## Ba4Ti3GeO12 (space group Amm2), no spin
r2SCAN+rVV10 results
mean atomic volume: 12.6 Å3/atom

## lanthanum silicide LaSi2 (space group P6/mmm)
isotropic Eliashberg theory in r2SCAN results
r2SCAN superconducting transition temperature from isotropic Eliashberg theory: 12.7 K
measured: LaSi2 (I41/amd): superconducting temperature 2.3 K (from the heat capacity)

## strontium gallium phosphide SrGa2P2 (space group R-3m)
DFT (PBE) results
magnetization M: 0.00 μB per atom

## ScRhH2 (space group P4/mmm)
DFT (r2SCAN) results
ρ_calc: 6.34 g/cm3
decomposition energy (negative if stable): 72 meV/atom
cohesive energy Ec: 4.17 eV per atom
total density of states (TDOS) at EF: 0.39 per eV per atom

## rubidium thallium bromide RbTlBr3 (space group Fm-3m)
r2SCAN+rVV10 results
electron effective mass for density of states calculations: 0.59 mₑ
minimum directional electron effective mass: 0.21 mₑ
m*e along the heaviest axis: 0.21 mₑ
splitting between the lowest and next conduction bands at the conduction band minimum: 4.33 eV
hole density-of-states effective mass: 3.10 mₑ
lowest hole effective mass in any crystal direction: 0.48 mₑ

## barium palladium phosphide BaPd2P2 (space group P4/mmm)
r2SCAN+rVV10 results
E_form: -0.90 eV per atom

## Ba2NH (space group R-3m)
self-consistent phonons (a learned potential corrected by r2SCAN, on DFT's structure as the potential relaxed it when warm) results
equilibrium volume at 300 K (SCPH, r2SCAN-corrected MLIP): 24.48 Å3/atom
vibrational anharmonicity σ at 300 K calculated by SCPH with an r2SCAN-corrected machine-learning force field: 0.35
measured: volume 23.97 Å³/atom (293 K, diffraction)

## Sb2PoTe2 (space group P-3m1)
rev-vdW-DF2 results
E_form: -0.06 eV per atom

## intermetallic CuAg5Al2 (space group P4/mmm)
r2SCAN+rVV10 results
ρ_calc: 8.69 g/cm3
decomposition energy (negative if stable): 40 meV/atom
cohesive energy Ec: 3.49 eV per atom
total density of states (TDOS) at EF: 0.24 per eV per atom

## calcium beryllium carbide CaBeC (space group P63/mmc)
DFT (r2SCAN) results
ρ_calc: 2.74 g/cm3
cohesive energy Ec: 4.50 eV per atom
total density of states (TDOS) at EF: 0.099 per eV per atom

## Sr2Ag2I (space group R-3m)
r2SCAN+rVV10, from the optical spectrum results
plasma frequency of the Drude term: 3.70 eV

## mercury gold tantalum fluoride Hg2AuTaF6 (space group P-31m)
DFT (r2SCAN) results
magnetization M: 0.00 μB per atom

## sodium indium oxide NaInO2 (space group R-3m)
hybrid DFT (HSE06) results
calculated lowest direct bandgap: 3.74 eV
measured: band gap 3.9 eV (rhombohedral delafossite, powder, diffuse reflectance spectroscopy)

## hawleyite (CdS)
hybrid DFT (HSE06) results
calculated E_gap: 2.10 eV
measured: band gap 2.46 eV (zincblende, 298 K)

## intermetallic CaMgIn6 (space group P4/mmm)
DFT (r2SCAN) results
E_form: -0.24 eV per atom

## PaRaO2N (space group P4/mbm)
DFT (r2SCAN) results
mean atomic volume: 17.7 Å3/atom